SevenNet-0 (machine-learned potential) predicts that the ordered Mg0.25Zn0.75O(11-20) surface [R3m] (4.8 Å film) has a surface energy γ of 1.01 J/m². PET-MAD-S 1.6 (machine-learned potential) predicts that a Sn-for-Zr substitution (Sn_Zr) in rock-salt zirconium(III) nitride [Fm-3m] (1 in 16) has an energy of substitution of 5.70 eV. Experimentally, CdS (P63mc) has a static permittivity of 9.53 (compressional-mode transducer orientation). PBEsol predicts that wurtzite CdS [P63mc] (remark: doubtful) has a static dielectric constant κ of 9.6. PBEsol gives a film with its surfaces parallel to the (100) planes of PdNiGe2 (about 9 Å thick (on the ordered crystal's own axes)) a work function of 4.69 eV. Experimentally, undoped Si (Cmcm) has a band gap of 1.29 eV (powder, optical absorption edge). PBEsol gives a neutral single vacancy (Vac_Si) (site 3 of 3) in open-framework elemental silicon (Si24) [Cmcm] (60-atom cell) a calculated max. energy gap near E_F of 0.314 eV and a calculated energy gap between occupied and unoccupied states of 0.314 eV. In experiments on Na3Sb (hexagonal, P63/mmc), the electron affinity is 2.5 eV (n-type photocathode). PBE+D3(BJ) predicts that the (0001) surface of hexagonal Na3Sb [P63/mmc] (19.1 Å film) has an electron affinity (EA) of 2.27 eV. In the lab, AlSb (phase not stated) shows an ionisation energy of 5.22 eV (photothreshold). PBE0@PBE predicts that the (10-10) surface of wurtzite AlSb [P63mc] (7.5 Å film) has an ionization potential (IP) of 5.58 eV. As measured, Au (Fm-3m) has a work function of 5.1 eV (approximate). PBE gives the (0001) surface of 4H-Au [P63/mmc] (11.9 Å film) a work function of 5.21 eV. PBEsol gives the InGa2AlSb4(11-20) surface [P3m1] (4.4 Å film) an ionization potential (IP) of 5.16 eV. PBEsol predicts that a neutral Hf vacancy defect (Vac_Hf) in ordered Hf0.5Ti0.5Si2 [Amm2] (30-atom cell, from the pure elements) has a formation energy E_f of 3.20 eV. r²SCAN predicts that In2GaAlS6 [R3] has a calculated bandgap energy of 1.43 eV. r²SCAN gives a Cu-for-Mg substitution (Cu_Mg) (site 2 of 2) in ordered Cd0.25Mg0.75O [P-4m2] (1 in 12) a unit cell dimension a of 3.345 angstrom, a unit-cell edge length c of 9.169 angstrom, a mean distance between the dopant and its 4 nearest neighbours of 1.984 angstrom and a relative variation of the volume per atom of -0.296 %.